With DFT-r2SCAN, we obtain for K2TiN2 (Ibam) a bulk modulus of 52 GPa. With r2SCAN+rVV10, we obtain for Rb₄Ge₁₂Si₁₁ (#223) a density of 4.24 g/cm³, an energy above competing phases of 34 meV/atom, a cohesive energy of 3.94 eV/atom and a states at Fermi level of 0.40 per eV per atom. Experimentally, W3In2O12 (Pbcn) has a volume of 18.38 Å³/atom (diffraction). With DFT-r2SCAN, we obtain for W₃In₂O₁₂ (#230) a volume of 17.2 Å³/atom. With DFT-r2SCAN, we obtain for InAcO₃ (#74) a binding energy of a hydrogen-like acceptor of 41.2 meV, an orbital radius of a hydrogen-like acceptor of 5.9 Å, a binding energy of a hydrogen-like donor of 6.4 meV, an orbital radius of a hydrogen-like donor of 35.9 Å and a static permittivity that screens a point charge of 32.3. With DFT-r2SCAN, we obtain for TiMn₃N₄ (#123) a mean linear thermal expansion at 300 K in the full quasi-harmonic approximation by r2SCAN of 10.3 10⁻⁶/K and a share of the positive part of the expansion at 300 K that modes with a negative Grüneisen parameter cancel, by r2SCAN of 2 %. Calculations on SrO2 (Immm) with DFT-HSE06 yield a calculated band gap with spin-orbit coupling of 4.25 eV. Calculations on NbXeF₇ (#14) with r2SCAN+rVV10 yield a net magnetic moment of 0.00 μB/atom. Calculations on Ga₂MgTe₂Se₂ (#164) with r2SCAN+rVV10 yield a density of 4.96 g/cm³ and a cohesive energy of 3.40 eV/atom. Calculations on HfSr₂GeO₆ (#87) with DFT-HSE06 yield a calculated least direct gap of 6.45 eV and a calculated band gap with spin-orbit coupling of 6.39 eV. Experiment gives AlVCo2 (Fm-3m) a saturation moment per atom of 0.4875 μB. With DFT-r2SCAN, we obtain for Heusler AlVCo₂ a net magnetic moment of 0.50 μB/atom. With DFT-r2SCAN, we obtain for Pd₃Y₄ (#220) a density of 6.65 g/cm³, an energy above competing phases of 56 meV/atom, a cohesive energy of 4.85 eV/atom and a states at Fermi level of 0.53 per eV per atom. Calculations on UNiBaKO₆ (#129) with DFT-r2SCAN yield a volume of 13.7 Å³/atom. Calculations on a (1 1 2)-oriented surface of CdBa₂S₂F₂ (#137) with DFT-r2SCAN (remark: may be polar) yield a surface energy of 0.70 J/m2. With r2SCAN+rVV10, we obtain for Li₂C₇O₃ (#165) a formation energy of -0.85 eV/atom. Calculations on Lu₂Se₃ (#206) with DFT-HSE06 yield a calculated band gap of 2.75 eV. Calculations on a (2 1 0)-oriented surface of Al₂In₂PtPd₇ (#6) with DFT-r2SCAN yield a surface energy of 1.36 J/m2. Calculations on interstitial H in OsBeSi (P3112) with DFT-r2SCAN yield a binding energy of one added H atom of -1.70 eV, a volume that one added H atom takes up of 3.6 Å³ and a change of the cell's net moment with one H atom added of 0.00 μB. Calculations on Nb₂SiC (#194) with DFT-r2SCAN yield a shear modulus of 117 GPa and a Young's modulus of 298 GPa. Calculations on Mg7Zn3O10 (P-6m2) with DFT-HSE06 yield a net magnetic moment of 0.00 μB/atom. Calculations on RbK2Sc9Te12 (C2/m) with r2SCAN+rVV10 yield a volume of 29.0 Å³/atom. With DFT-r2SCAN, we obtain for Ir₃YB (#221) a volume of 14.8 Å³/atom. Measurements on AgKSe (P4/nmm) find a volume of 25.84 Å³/atom (diffraction). With r2SCAN+rVV10, we obtain for AgKSe (#129) a volume of 25.4 Å³/atom. Calculations on a (0 0 1)-oriented surface of Bi₂Au₅Sb₄ (#15) with r2SCAN+D4 yield a work function of 4.52 eV. Calculations on a (0 1 1)-oriented surface of Cs₃AsS₄ (#62) with r2SCAN+rVV10 yield a surface energy of 0.28 J/m2.